Simulation summary

[GGA-PBEsol] ScAuNa2F6 (Fm-3m, #225): volume = 16.8 Å³ per atom
[DFT-LDA] Fe2MnSi (Fm-3m, #225) (remark: not the ground state): volume = 10.2 Å³ per atom; vs experimental value: volume 10.92 Å³/atom (diffraction)